## β-cristobalite-type GeO$_2$ (I-42d, tetragonal)
mBJ results
computed smallest direct gap: 6.502 eV
observed: GeO2 (rutile, P42/mnm): band gap 4.68 eV (10 K, optical absorption)

## ordered Sc$_{0.5}$Ga$_{0.5}$N (R-3m, rhombohedral)
GW (G₀W₀@PBEsol) results
computed smallest direct gap: 4.097 eV